Computed values

SrCuOTe (Cmcm, no. 63); DFT (PBEsol); V/N 22.3 Å³/atom
ordered Zr0.75Ti0.25O2 (Amm2, no. 38), -0.5% uniaxial strain parallel to [100]; rigid-ion Morse (force field) (remark: doubtful); V/N 10.8 Å³/atom
rutile niobium(IV) oxide; DFT (PBEsol); V/N 11.7 Å³/atom [experiment: NbO2 (I41/a): volume 11.72 Å³/atom (diffraction)]
Ca2Mg2HfScGe4 (Amm2), -1.6% biaxial strain in the (001) plane; PET-MAD-S 1.6 (machine-learned potential); V/N 20.5 Å³/atom
MgS (magnesium monosulfide) (P3m1, no. 156), ε_biax = -1% in the (0001) plane; PBEsol+D3(BJ); V/N 22.2 Å³/atom [experiment: unstrained MgS (Fm-3m): volume 17.61 Å³/atom (diffraction)]
Pt3Zn3Sn2 (Pm, no. 6), +1.6% uniaxial strain parallel to [010]; DFT (PBE); V/N 19.0 Å³/atom
Ba2LaSbO6 (R-3, no. 148); DFT (PBEsol); V/N 16.0 Å³/atom
MgSn2O5 (Cmcm, no. 63); DFT (PBE); V/N 13.5 Å³/atom
Sc2Ag2Sn (P4/mbm, no. 127); r2SCAN meta-GGA; V/N 20.6 Å³/atom
MgSnCSe (R3m); MACE-MPA-0 (machine-learned potential); V/N 22.0 Å³/atom
Bi5SbSe4Te5 (Cm, no. 8); GFN1-xTB (tight binding); V/N 28.2 Å³/atom
Au3Cd (Pm-3m, no. 221), pressurized to 12 GPa; AM05; V/N 16.3 Å³/atom [experiment: Au3Cd (P4/mmm) at ambient pressure: volume 17.46 Å³/atom (diffraction)]
ordered Si0.75Sn0.25 (Cm, no. 8); r2SCAN meta-GGA; V/N 20.0 Å³/atom
Ti6IrAu (Pm-3, no. 200), +3% uniaxial strain parallel to [001]; DFT (PBEsol); V/N 15.8 Å³/atom
NbNiSi (F-43m, no. 216), pressurized to 3 GPa; DFT-LDA; V/N 14.2 Å³/atom
ReMoO6 (P4/nmm); MACE-MPA-0 (machine-learned potential); V/N 14.1 Å³/atom
CuNi3Sn2Bi (Cm, no. 8), +1% uniaxial strain parallel to [001]; DFT (PBE); V/N 17.8 Å³/atom
BaFeCoAs2 (I-4m2, no. 119), ε_biax = -2.4% in the (100) plane; MACE-MPA-0 (machine-learned potential); V/N 19.2 Å³/atom
ScMn2Sb2 (P-3m1, no. 164), ε_biax = +1.2% in the (0001) plane; DFT (PBEsol); V/N 21.3 Å³/atom
NiMgZn2 (P4/mmm, no. 123); DFT (PBE); V/N 14.6 Å³/atom
zinc-blende BP (F-43m); PW91; V/N 11.8 Å³/atom [experiment: volume 11.68 Å³/atom (diffraction)]
ScSbSe3 (Immm), at 4 GPa; DFT-LDA; V/N 22.0 Å³/atom
T-La2CuO4 (I4/mmm), +1% uniaxial strain along [001]; PET-MAD-S 1.6 (machine-learned potential); V/N 13.4 Å³/atom [experiment: unstrained La2CuO4 (Cmce): volume 13.58 Å³/atom (diffraction)]
FeNiB2 (Pmc21, no. 26), -1.6% uniaxial strain parallel to [010]; PET-OMat-S (machine-learned potential); V/N 7.9 Å³/atom
PdNi3GeSi3 (Pm); DFT (PBE); V/N 13.3 Å³/atom
LiOsO3 (lithium osmate) (R-3c, no. 167); DFT (PBE); V/N 10.1 Å³/atom
BaY2HfO6 (R32, no. 155); DFT (PBEsol); V/N 15.0 Å³/atom
BaBVO5 (P3221, no. 154); PBE+U; V/N 14.5 Å³/atom
GeSi2N4 (P21/m), -1.5% biaxial strain in the (001) plane; GFN1-xTB (tight binding); V/N 11.6 Å³/atom
TbVGe (Pnma, no. 62); DFT (PBE); V/N 20.0 Å³/atom
Ag3Cu3Sn2 (Pm, no. 6), -0.8% uniaxial strain parallel to [001]; PET-OMat-S (machine-learned potential); V/N 17.1 Å³/atom
Nb2WMo (P2/m), -2.4% biaxial strain in the (100) plane; PET-OMat-S (machine-learned potential); V/N 16.8 Å³/atom